Simulation summary

We ran SevenNet-l3i5+D3(BJ) (machine-learned potential) on O4Sn3Zn in I4mm, No. 107 (remark: doubtful: the cell is unstable against strain in DFT) and found that its isotropic shear modulus μ (Hill approximation) is 14.23 GPa, its polycrystalline Young's modulus (Hill) is 37.40 GPa, its elastic constant C11 is 148.7 GPa, its elastic constant C12 is 12.32 GPa, its elastic constant C13 is 8.57 GPa and its elastic constant C33 is 28.75 GPa. We ran PBE on CoCu5Ni4 in P-6m2, No. 187 (under 20 GPa pressure) and found that its magnetization M is 0.16 μB per atom. We ran MACE-MPA-0 (machine-learned potential) on NbS5Ta in Imma, No. 74 and found that its min. optical phonon freq. at Γ (imag. as negative) is -115.3 cm-1. We ran MACE-MPA-0 (machine-learned potential) on CaO3Ta in Pm-3m, No. 221 and found that its bulk modulus B0 is 194 GPa. When a 2D slab of InS3Sb is calculated with PBE (remark: doubtful), the ionization energy is 5.84 eV. When copper zinc tin sulfide in I-4, No. 82 ([100]–[001] shear strain: +3.38%) is calculated with PBE, the energy relative to the unstrained structure is 3.012 meV/atom and the shearing stress is 1.402 GPa. We ran PBE+D4 on In in I4/mmm (at 8 GPa) and found that its atomic volume is 22.7 Å^3/atom. Measurements on In (I4/mmm) at ambient pressure find a volume of 26.14 Å³/atom (diffraction). We ran PBE on STaTe in F-43m, No. 216 and found that its mass per unit volume is 7.529 g/cm3, its average nearest-neighbor distance ⟨dNN⟩ is 2.595 Å, its unit cell dimension a is 10.63 Å and its average Ta-site bond length (3 nearest neighbors) is 2.429 Å. We ran GFN1-xTB (tight binding) on Ga2AlAs3 in Imm2 (-1.5% biaxial strain in the (001) plane) and found that its energy relative to the unstrained structure is 2.861 meV/atom and its average of the two in-plane principal stresses (tension taken as positive) is -1.343 GPa. We ran GFN1-xTB (tight binding) on Bi2Se in P-3m1, No. 164 (-0.5% isotropic strain within the (0001) plane) (remark: doubtful: it relaxed to a cell whose proportions differ from the given one's by over 8%) and found that its energy relative to the unstrained structure is 0.240 meV/atom and its average of the two in-plane principal stresses (tension taken as positive) is -0.203 GPa. We ran rVV10 on AlB3N4 in C2/m, No. 12 (-0.5% isotropic strain within the (001) plane) (remark: doubtful: the cell may not be fully relaxed) and found that its hole effective mass mh* harmonically averaged over directions is 1.784 m0 and its energy relative to the unstrained structure is 0.886 meV/atom. When Ge2MnMo in P21, No. 4 (+2% isotropic strain within the (001) plane) is calculated with WC, the density of states within about 0.2 eV of the Fermi energy is 0.597 states/eV per atom, the spin polarization ratio near the Fermi energy is 1.75 % and the highest spin moment of any atom is 2.634 μB.